Within r²SCAN, Pb3Ge3Si2 (space group R3m) is found to have a ρ_calc of 6.737 g/cc, a mean nearest-neighbour distance of 2.565 angstrom, an a of 3.872 angstrom, a unit-cell parameter c of 51.01 angstrom and an average Pb-site bond length (4 nearest neighbors) of 3.265 angstrom.
Zr5Au4Co (space group P4/mmm) was studied in PBEsol, where its ρ_calc equals 11.82 g/cc, its mean nearest-neighbour distance equals 2.884 angstrom, its a equals 3.076 angstrom, its unit-cell parameter c equals 19.34 angstrom and its mean radius of the first coordination shell around the gold site equals 3.062 angstrom.
Within r²SCAN, Ta2Re (space group I4/mmm) is found to have a ρ_calc of 18.11 g/cc, a mean nearest-neighbour distance of 2.755 angstrom, an a of 3.198 angstrom, a unit-cell parameter c of 9.826 angstrom and an average Re-site bond length (8 nearest neighbors) of 2.755 angstrom.
Within r²SCAN, InGa3N2As2 (space group R3m) (at 12 GPa) is found to have a ρ_calc of 6.787 g/cc, a mean nearest-neighbour distance of 2.111 angstrom, a shortest In nearest-neighbour distance of 2.255 angstrom, a largest In–ligand distance in the first coordination shell of 2.255 angstrom and a volume change of -14.22 %.
Within HSE06, Cs2CdZnF6 (space group P4/mmm) (P4/mmm ordered phase, 33% dissimilar pairs) is found to have a ρ_calc of 5.461 g/cc and a mean nearest-neighbour distance of 2.311 angstrom.
Pt4Co4Ga (space group I4/mmm) was studied in r²SCAN, where its ρ_calc equals 14.98 g/cc, its mean nearest-neighbour distance equals 2.552 angstrom, its a equals 7.932 angstrom, its unit-cell parameter c equals 3.827 angstrom and its average Co-site bond length (12 nearest neighbors) equals 2.648 angstrom.
Cu2B2SSe3 (space group Pc) was studied in HSE06, where its ρ_calc equals 5.355 g/cc, its mean nearest-neighbour distance equals 2.088 angstrom, its a equals 6.026 angstrom, its b lattice parameter equals 7.431 angstrom, its unit-cell parameter c equals 5.945 angstrom and its conventional unit cell angle β equals 103.3 °.
Sc3GaAl3P7 (space group R3m) was studied in HSE06, where its ρ_calc equals 2.626 g/cc, its mean nearest-neighbour distance equals 2.418 angstrom, its a equals 3.957 angstrom, its unit-cell parameter c equals 70.29 angstrom and its average Sc-site bond length (4 nearest neighbors) equals 2.533 angstrom.
Co7MnNi2 (space group P3m1) was studied in r²SCAN, where its ρ_calc equals 8.841 g/cc, its mean nearest-neighbour distance equals 2.446 angstrom, its a equals 2.505 angstrom, its unit-cell parameter c equals 20.22 angstrom and its average Mn-site bond length (12 nearest neighbors) equals 2.546 angstrom.
CuNCO (space group P21/m) was studied in r²SCAN+D3(BJ), where its ρ_calc equals 3.426 g/cc, its mean nearest-neighbour distance equals 1.359 angstrom, its a equals 3.280 angstrom, its b lattice parameter equals 5.461 angstrom, its conventional unit cell angle β equals 90.55 ° and its average Cu-site bond length (2 nearest neighbors) equals 1.856 angstrom.
When ZrO2 (phase not stated) is measured, the density is 6.1 g/cm³ (structural zirconia ceramic). rutile-type ZrO2 (space group P4_2/mnm) was studied in r²SCAN, where its ρ_calc equals 5.293 g/cc, its mean nearest-neighbour distance equals 2.106 angstrom, its a equals 4.870 angstrom, its unit-cell parameter c equals 3.260 angstrom and its min. NN distance for Zr equals 2.106 angstrom.
PAsTe3 (space group P21/m) was studied in r²SCAN, where its ρ_calc equals 5.572 g/cc, its mean nearest-neighbour distance equals 2.697 angstrom, its a equals 7.175 angstrom, its b lattice parameter equals 3.972 angstrom, its unit-cell parameter c equals 10.49 angstrom and its conventional unit cell angle β equals 103.1 °.
Within r²SCAN, V2PdHgS4 (space group P312) is found to have a ρ_calc of 6.560 g/cc, a mean nearest-neighbour distance of 2.347 angstrom, an a of 5.506 angstrom, a unit-cell parameter c of 15.53 angstrom and an average Hg-site bond length (2 nearest neighbors) of 2.545 angstrom.
K2CP2 (space group C2/m) was studied in HSE06, where its ρ_calc equals 1.701 g/cc, its mean nearest-neighbour distance equals 2.191 angstrom, its a equals 6.889 angstrom, its b lattice parameter equals 6.745 angstrom, its unit-cell parameter c equals 6.694 angstrom and its conventional unit cell angle β equals 107.2 °.
FePbGe (space group Ima2) was studied in PBEsol, where its ρ_calc equals 10.69 g/cc, its mean nearest-neighbour distance equals 2.634 angstrom, its a equals 5.177 angstrom, its b lattice parameter equals 6.387 angstrom, its unit-cell parameter c equals 6.307 angstrom and its average Ge-site bond length (15 nearest neighbors) equals 3.093 angstrom.
Co2Au2CuSb (space group P-6m2) was studied in PBEsol (remark: doubtful), where its ρ_calc equals 13.13 g/cc and its unit-cell parameter c equals 5.549 angstrom.
Experimentally, TaCo3 (Pm-3m) has a density of 12.25 g/cm³ (α, Cu3Au type, X-ray density, metastable phase, X-ray diffraction) and a = 3.647 Å (295 K). Within PBEsol, L12 TaCo3 (space group Pm-3m) is found to have a ρ_calc of 12.87 g/cc, a mean nearest-neighbour distance of 2.537 angstrom, an a of 3.587 angstrom and an average Ta-site bond length (12 nearest neighbors) of 2.537 angstrom.
Within PBEsol, CrPt5 (space group Pm) is found to have a ρ_calc of 19.36 g/cc, a mean nearest-neighbour distance of 2.673 angstrom, an a of 2.736 angstrom, a b lattice parameter of 4.558 angstrom, a unit-cell parameter c of 7.199 angstrom and a conventional unit cell angle β of 100.9 °.
Ba4CuAuBi2 (space group P4/mmm) was studied in HSE06, where its ρ_calc equals 6.977 g/cc, its mean nearest-neighbour distance equals 3.619 angstrom, its a equals 5.909 angstrom, its unit-cell parameter c equals 8.369 angstrom and its average Bi-site bond length (8 nearest neighbors) equals 3.620 angstrom.
Hg2PbS3 (space group P-3m1) was studied in r²SCAN, where its ρ_calc equals 8.571 g/cc, its mean nearest-neighbour distance equals 2.812 angstrom, its a equals 4.025 angstrom, its unit-cell parameter c equals 9.730 angstrom and its average Hg-site bond length (6 nearest neighbors) equals 2.790 angstrom.
Within HSE06, RbVBr6 (space group F-43m) is found to have a ρ_calc of 3.452 g/cc, a mean nearest-neighbour distance of 2.586 angstrom, an a of 10.58 angstrom and an average Rb-site bond length (12 nearest neighbors) of 3.748 angstrom.
Within PBEsol, W2InC (space group P6_3/mmc) is found to have a ρ_calc of 14.26 g/cc, a mean nearest-neighbour distance of 2.322 angstrom, an a of 3.093 angstrom, a unit-cell parameter c of 13.90 angstrom and an average W-site bond length (3 nearest neighbors) of 2.114 angstrom.
Within r²SCAN, Sc4PbAsTe2 (space group P2/m) is found to have a ρ_calc of 6.057 g/cc, a mean nearest-neighbour distance of 2.839 angstrom, an a of 7.127 angstrom, a b lattice parameter of 4.090 angstrom, a unit-cell parameter c of 7.142 angstrom and a conventional unit cell angle β of 109.2 °.
Within HSE06, Mg2CdPbSeTe3 (space group Pm) is found to have a ρ_calc of 5.044 g/cc, a mean nearest-neighbour distance of 2.755 angstrom, an a of 7.724 angstrom, a b lattice parameter of 4.486 angstrom, a unit-cell parameter c of 7.944 angstrom and a conventional unit cell angle β of 96.90 °.